| Compound | Space group | System | Functional | Remark | Result |
|---|---|---|---|---|---|
| Sc₂Te | Pnma, no. 62 | - | r2SCAN | - | shear modulus 42 GPa; Young's modulus 106 GPa |
| Nb₈Co₂Al₉ | P6̄m2, no. 187 | - | r2SCAN | - | volume 15.5 Å³/atom |
| Ca₁₅PbHfO₃(SeO₃)₁₅ | P1, no. 1 | (100)-oriented surface | PBEsol | - | surface energy 0.19 J/m2 |
| Lu₂VN₂S₂ | I4₁/acd, no. 142 | - | r2SCAN | the magnetic order is undecided | net magnetic moment 0.14 μB/atom |
| Na₃ScCl₆ | P1, no. 1 | - | r²SCAN+rVV10 | - | bulk modulus 23 GPa |
| Sc₃Hf₆Co₈ | I4/mmm, no. 139 | neutral Sc vacancy, scandium chemical potential at its upper limit | r2SCAN | - | formation energy 2.39 eV |
| ScInAl2O6 | P2/m | - | r2SCAN | - | volume 11.5 Å³/atom |
| orthorhombic lanthanum rhodate | - | - | r2SCAN | - | electronic permittivity by r2SCAN 9.73 |
| Na₃CuNb₂Sb₂O₁₂ | P1̄, no. 2 | (001)-oriented surface | r2SCAN | - | adsorption energy of H2O on a metal or metalloid ion -0.53 eV; adsorption energy of CO on a metal or metalloid ion -1.29 eV; adsorption energy of CO on a metal or metalloid ion less that of H2O -0.76 eV |
| K₂La₈O₈Te₅ | I4/mmm, no. 139 | - | r2SCAN | - | density 5.91 g/cm³; energy above competing phases 39 meV/atom; cohesive energy 5.92 eV/atom |
| La2BiO2 | Cmme | (105) surface | r2SCAN | - | surface energy 0.87 J/m2 |
| Cs₃PO₄ (cesium phosphate) | P2₁3, no. 198 | - | r2SCAN | - | density 4.67 g/cm³; cohesive energy 4.43 eV/atom |
| BaSr₂O₃ | P3̄m1, no. 164 | Ag-for-Sr substitution | the study of a defect (r²SCAN, against HSE06's band edges, with one trapped carrier's self-interaction removed) | - | defect's formation energy in mid-gap, under the growth that favours it 0.82 eV |
| Rb₃Ac₂AuS₄ | P2/m, no. 10 | - | r2SCAN | - | volume 34.6 Å³/atom |
| RaHfN₂ | I4̄2d, no. 122 | - | DD-RSH-CAM with spin-orbit coupling | - | computed excess of the least direct gap over the band gap by DD-RSH-CAM 0.00 eV |
| Sr₈Hf₃Ge₅O₂₄ | Pm3̄m, no. 221 | - | an optimally tuned hybrid (PBE-based) | - | tuned share of exact exchange at short range 26.7 %; spread of the Wannier function that it's tuned on 1.09 Å² |
| PtGaAl | F-43m | (111) surface | r2SCAN | - | surface energy 1.13 J/m2 |
| In₈CAs₇HS₃₁ | P1, no. 1 | - | r²SCAN+rVV10 | - | computed band gap 1.68 eV |
| LiSbO₃ (lithium antimonate) | Pnna, no. 52 | - | HSE06 | - | computed least direct gap 4.31 eV |
| CaY2Be2P4ON10 | P4bm | - | PBEsol ΔSCF, scaled to measurement | - | estimated energy of Ce³⁺'s lowest 4f-5d absorption 3.44 eV |
| KNaGa2O4 | Pc | - | HSE06 | - | computed least direct gap 4.62 eV; computed band gap with spin-orbit coupling 4.62 eV; density 3.80 g/cm³; energy above competing phases 25 meV/atom |
| Co₂Mn₃O₉ | P1̄, no. 2 | - | r²SCAN+U | - | density 5.55 g/cm³; energy above competing phases 51 meV/atom |
| ReGe2 | C2/m | - | r2SCAN | - | mean energy of a set of vacancies 2.51 eV |
| GaSiAs | Imm2, no. 44 | - | r2SCAN | - | net magnetic moment 0.00 μB/atom |
| W₂Mo₇Se₅S₆₁ | P1, no. 1 | - | HSE06+D3 | - | formation energy -0.30 eV/atom |
| RbC₉ | P6₃/mmc, no. 194 | - | r2SCAN | - | bulk modulus 101 GPa |
| Y₂MgNSe₂F | P1̄, no. 2 | (122̄)-oriented surface | r2SCAN | - | surface energy 0.69 J/m2 |
| Y₂HfO₅ | Pnma, no. 62 | - | HSE06 | - | computed least direct gap 5.29 eV |
| KBaSnNbO₆ | P4/nmm, no. 129 | - | r2SCAN | - | formation energy -2.63 eV/atom |
| Hf₂ZrO | Cc, no. 9 | (021)-oriented surface | r2SCAN | - | surface energy 1.93 J/m2 |
| BaLaZr₃Ru₂SnS | P4/nmm, no. 129 | - | a learned potential, on a structure that the potential relaxed and DFT didn't | - | volume by a learned potential, on a structure that it relaxed and DFT didn't 24.44 Å³ per atom; formation energy by a learned potential, on a structure that it relaxed and DFT didn't -1.043 eV per atom; energy above rivals by a learned potential, on a structure that it relaxed and DFT didn't 48 meV per atom |
| La6Pd3ZnSn2 | Amm2 | - | r2SCAN | - | formation energy -0.73 eV/atom |